Calculated properties

Calculations on LaLuS₂ [R3m, no. 160] with r2SCAN yield a ρλ along the c-axis of 63.15 10⁻¹⁶ Ω m².

Calculations on K₃ClBr₂ [P-3m1, no. 164] (P = 1.5 GPa) with PBEsol (remark: without LO-TO splitting) yield a top zone-centre optical mode of 182 1/cm.

Calculations on CdSnPAs [I2₁2₁2₁, no. 24] ((100) biaxial strain, ε = +2%) with LDA yield a mean atomic volume of 26 A^3/atom.

With LAK, we obtain for BaSrMg₄Ag₆ [P6/mmm, no. 191] ((10-10) biaxial strain, ε = +4.5%) an average DOS within approximately ±0.4 eV of the Fermi level of 0.440 states/eV per atom.

Calculations on Ti₅MoCo₄ [P4/mmm, no. 123] ((110) biaxial strain, ε = +0.75%) with PBEsol yield an average DOS within approximately ±0.2 eV of the Fermi level of 1.028 states/eV per atom, a total energy per atom referenced to zero strain of 1.217 meV/atom and a mean biaxial stress (tension positive) of 1.882 GPa.

With r2SCAN, we obtain for Mg₂HgZn₅Te₈ [P3m1, no. 156] a calculated smallest valence-to-conduction band gap at the same k-point of 1.107 eV.

With r²SCAN+D3(BJ), we obtain for LiZrNO [Pmmn, no. 59] (remark: doubtful) a mh* (harmonic average over directions) of 0.455 m_0.

With PET-OMat-S (machine-learned potential), we obtain for Pd₃AgCu₂ [P-3m1, no. 164] (under +3.6% shear between [11-20] and [0001]) a softest optical mode frequency at q = 0 (negative if unstable) of 41.68 1/cm.

Calculations on Ba₂ZnH₆ [P-3m1, no. 164] ((0001)-plane biaxial strain: +2.4%, cell clamped out of plane) with PBEsol yield a low-frequency dielectric constant of 17.

Calculations on CaSbAsO₆ [P312, no. 149] with PBEsol yield a mean atomic volume of 12 A^3/atom.

Experiment gives Ni (Fm-3m) a volume of 10.94 Å³/atom (293 K, diffraction). With r2SCAN, we obtain for Ni [Pm-3n] a mean atomic volume of 11 A^3/atom.

With TM, we obtain for CaSc₂Au₃ [P4/mmm, no. 123] an average DOS within approximately ±0.2 eV of the Fermi level of 0.679 states/eV per atom.

Calculations on LaZnGe [P4/nmm, no. 129] with PBEsol yield a ρλ along the c-axis of 27.62 10⁻¹⁶ Ω m².

With HSE06+D3(BJ), we obtain for hafnium triselenide [P2₁/m, no. 11] (under +2.25% shear between [100] and [010]) a softest optical mode frequency at q = 0 (negative if unstable) of 51.70 1/cm.

Calculations on AgSnGaF₆ [P3, no. 143] with HSE06+BSE yield a ground-state direct-exciton binding energy of 2.407 eV, an EX (lowest bright state) of 4.483 eV and a BSE refractive index at 589 nm of 1.858.

Calculations on Y6BiO12 [R-3] (-2.4% uniaxial strain along [0001], other dimensions held) with PBEsol yield an average DOS within approximately ±0.4 eV of the Fermi level of 0.555 states/eV per atom, a total energy per atom referenced to zero strain of 6.539 meV/atom and a σ_uniaxial (tensile > 0) of -6.527 GPa.

With PET-OMat-S (machine-learned potential), we obtain for VPd₆In [P4/mmm, no. 123] an elastic stiffness coefficient c44 of 76.90 GPa, a Poisson's ratio from the Hill-averaged bulk and shear moduli of 0.322, an isotropic aggregate VP of 4.734 km s⁻¹, an aggregate shear-wave velocity VS of 2.427 km s⁻¹ and an elastic Debye temperature θD of 324.4 K.

Calculations on BaNi₂Al₂ [C2/m, no. 12] with r2SCAN yield an average distance from the Al site to its 4 nearest neighbors of 2.368 Å.

With r²SCAN+D3(BJ), we obtain for HfZrTiS₆ [Cm, no. 8] ([010] axis strained by +2.4%, remaining dimensions unchanged) a total energy per atom referenced to zero strain of 5.501 meV/atom and a σ_uniaxial (tensile > 0) of 3.358 GPa.

With HSE06, we obtain for Au₂Cu₂InSn [I4mm, no. 107] a softest optical mode frequency at q = 0 (negative if unstable) of 54.72 1/cm.

With PBEsol, we obtain for ZrScRh₁₀ [C2/m, no. 12] an average DOS within approximately ±0.4 eV of the Fermi level of 1.124 states/eV per atom, a polycrystalline shear modulus in the Voigt-Reuss-Hill approximation of 125.3 GPa, a polycrystalline Young's modulus (Hill) of 320.4 GPa, a maximum zone-centre phonon frequency ω_max of the modelled cell of 254.0 1/cm, a mixing energy relative to ZrRh₅ and ScRh₅ in the Cmmm structure of 0.943 meV/atom and a Poisson's ratio from the Hill-averaged bulk and shear moduli of 0.279.

Calculations on ScTiSi [P4/nmm, no. 129] with PBEsol+DMFT yield a largest local d moment surviving at long times in the paramagnet of 0.264 Bohr magnetons, a largest instantaneous d-shell moment m_inst of 1.657 Bohr magnetons and a m*/m_band of 1.198.

Calculations on Al₃TiRh₄ [P4/mmm, no. 123] (using the Mg₃TiRh₄ cell parameters) with PET-OMat-S (machine-learned potential) yield a softest optical mode frequency at q = 0 (negative if unstable) of 101.2 1/cm.

With PBEsol, we obtain for CaFeMnP₂ [I-4m2, no. 119] a softest optical mode frequency at q = 0 (negative if unstable) of 198.5 1/cm.

With optB86b-vdW, we obtain for RaNiBr₆ [R-3m, no. 166] a mean atomic volume of 29 A^3/atom.

Calculations on Hg₂MnZnS₂Se₂ [P1, no. 1] ((001) biaxial strain, ε = +3%) with HSE06 yield a magnetic moment of 0.0 μB per atom.

Calculations on AuSiP₂ [P-4m2, no. 115] with PET-OMat-S (machine-learned potential) (remark: without LO-TO splitting) yield a top zone-centre optical mode of 468 1/cm.

With GW (G₀W₀@PBE), we obtain for CsRbHCl [R3m, no. 160] ((0001) biaxial strain, ε = +0.8%) a calculated bandgap energy of 5.5 eV.

With optB86b-vdW, we obtain for Ba₃Sc₄O₉ [R3, no. 146] (using the Ba₃Lu₄O₉ cell parameters) a calculated smallest valence-to-conduction band gap at the same k-point of 3.391 eV.

Experimentally, unstrained Fe (phase not stated) has a saturation moment per atom of 2.2 μB (300 K, bulk value). Calculations on A15 elemental iron ((001) biaxial strain, ε = +1.2%) with mTASK yield a magnetic moment of 2.9 μB per atom.

Calculations on Nb₆CN₂ [P-31m, no. 162] with LDA yield an average DOS within approximately ±0.4 eV of the Fermi level of 0.367 states/eV per atom and a mixing energy relative to Nb₂N and Nb₂C in the P-31m structure of -8.474 meV/atom.

With rVV10, we obtain for Li2CdZnSb2 [R3m] (remark: doubtful: the gap is so narrow that the bands may be crossed or inverted) a calculated smallest valence-to-conduction band gap at the same k-point of 0.106 eV.